With DFT-PBEsol, we obtain for ordered Mg₀.₂₅Hg₀.₇₅Te [No. 115] an atomic volume of 34.3 Å³ per atom.
Calculations on Al₃NAs₂ [No. 119] with PET-OMat-S (machine-learned potential) yield an enthalpy of formation of -0.51 eV atom⁻¹.
Calculations on K5AuI4 [C2/m] with DD-PBE0 yield a calculated min. direct gap of 5.168 eV.
With PET-OMAD-S (machine-learned potential), we obtain for CaInP [No. 156] a B_0 of 39 GPa.
Calculations on ordered Mg₀.₇₅Hg₀.₂₅Se [No. 215] with DFT (r2SCAN) yield a lattice constant a of 5.999 Å, a crystallographic density D_x of 4.534 g/cc, a mean distance to the closest neighbouring atom of 2.585 Å, a shortest Se–neighbor distance in the first coordination shell of 2.571 Å and a maximum distance from Se to its first-shell neighbors of 2.682 Å.
With DFT (r2SCAN), we obtain for InB₃As₂Sb₂ [No. 160] an electronic density of states near the Fermi level (within about 0.2 eV) of 0.064 states/eV per atom.
With SevenNet-l3i5 (machine-learned potential), we obtain for Ti₃MoC₃N [No. 38] (remark: without LO-TO splitting) a highest-frequency Γ mode without LO–TO splitting of 731 cm-1.
Calculations on Ca₂BiI [No. 166] with r²SCAN+D3(BJ) yield a calculated E_g of 1.44 eV.
Calculations on Pb2ZnSn2S5 [R-3m] with hybrid DFT (HSE06) (remark: doubtful: it includes the strain energy of another functional's geometry) yield an enthalpy of formation of -0.45 eV atom⁻¹.
Calculations on Ti₃S₅Se [No. 8] with rVV10 yield an atomic volume of 20.1 Å³ per atom.
With BLYP, we obtain for YGaAl₂N₄ [No. 25] a hole effective mass (harmonic mean over directions) of 1.593 mₑ.
Calculations on CaRu2As2 [I4/mmm] with PBEsol+DMFT yield a maximum long-time d-shell magnetic moment in the paramagnetic phase of 0.048 μ_B, a largest instantaneous d-electron local moment of 1.439 μ_B and a quasiparticle mass enhancement of 1.100.
Calculations on Rb₃NaAuICl₂ [No. 6] with DFT-PBEsol yield a lowest optical phonon frequency at Γ (imaginary shown as negative) of 27.88 cm-1.
With PET-MAD-S 1.6 (machine-learned potential), we obtain for Zr₈CuRuRh₂ [No. 139] an atomic volume of 19.4 Å³ per atom.
Calculations on Mg₂ZrO₄ [No. 74] with DFT-PBEsol (remark: doubtful) yield a hole effective mass (harmonic mean over directions) of 1.782 mₑ.
Calculations on CuPt-ordered Ga₀.₅Al₀.₅As ((0001) in-plane biaxial strain of +1.5%) with GW (G0W0 from HSE06) yield a calculated E_g of 1.75 eV.
Calculations on CsRbCdZnF₆ [No. 216] with AM05 yield an enthalpy of formation of -2.53 eV atom⁻¹.
Calculations on ordered Cd₀.₅Zn₀.₅S [No. 160] (-0.8% uniaxial deformation along [0001]) with DFT-PBEsol yield a calculated min. direct gap of 1.276 eV.
With DFT-PBEsol, we obtain for WMoVCrC₂ [No. 99] an atomic volume of 10.9 Å³ per atom.
With hybrid DFT (HSE06), we obtain for CaCd₃F₈ [No. 221] a calculated E_g of 5.65 eV.
Calculations on Ag₂Ga₂STe₃ [No. 5] (at 3 gigapascals) with DFT-PBEsol yield a lowest optical phonon frequency at Γ (imaginary shown as negative) of 31.46 cm-1.
Calculations on Hg2Zn4S3Se3 [P3m1] with DFT-PBEsol yield an enthalpy of formation of -0.53 eV atom⁻¹.
In the lab, PdSe2 (Pbca) shows a volume of 21.20 Å³/atom (diffraction). With BEEF-vdW, we obtain for 1T-PdSe₂ an atomic volume of 21.3 Å³ per atom.
With SevenNet-l3i5 (machine-learned potential), we obtain for VPt4 [I4/m] an enthalpy of formation of -0.42 eV atom⁻¹.